Simulation summary

| Compound | Space group | Theory | Result | lab value |
|---|---|---|---|---|
| Al8O7Cl8 | Pmm2 | derived from HSE06, and from the study of self-trapping (r²SCAN+rVV10, with the carrier's self-interaction removed) | computed band gap less the depth of the self-trapped hole's level 1.28 eV | - |
| MgAl$_6$SiAs$_8$ | P$\bar{4}$2m | derived from HSE06, and from the study of doping limits (r²SCAN, against HSE06's band edges) | span between the two doping limits 0.54 eV | - |
| Ti$_5$Si$_4$ | P4$_1$2$_1$2 | r²SCAN | shear modulus 102 GPa; Young's modulus 250 GPa | Young's modulus = 241 GPa (polycrystal, nanoindentation at 50 mN) |
| KMo$_3$Se$_3$(11$\bar{2}$0) surface | P6$_3$/m | r²SCAN+rVV10 | work function 4.09 eV | - |
| Lu$_2$TiTa$_2$Si$_4$ | P2$_1$ | r²SCAN | mean energy of a set of vacancies 2.64 eV | - |
| NaFeB$_2$O$_5$ | P$\bar{1}$ | r²SCAN | largest atomic moment 3.92 μB; magnetisation 0.00 T; lead of parallel spins over the best other order -27 meV per magnetic atom | - |
| CoNi$_2$ | P6$_3$/mmc | r²SCAN | net magnetic moment 1.11 μB per atom | - |
| stannite Cu$_2$ZnSiS$_4$ | - | r²SCAN | formation energy -0.68 eV per atom | - |